Simulation summary

Formula & Symmetry & Theory & Formation energy per atom [eV/atom] & experiment \\
\hline
CeSn3 & Pm-3m & optB86b-vdW & -0.57 & formation enthalpy = -234.4 kJ/mol (powder, direct calorimetry) \\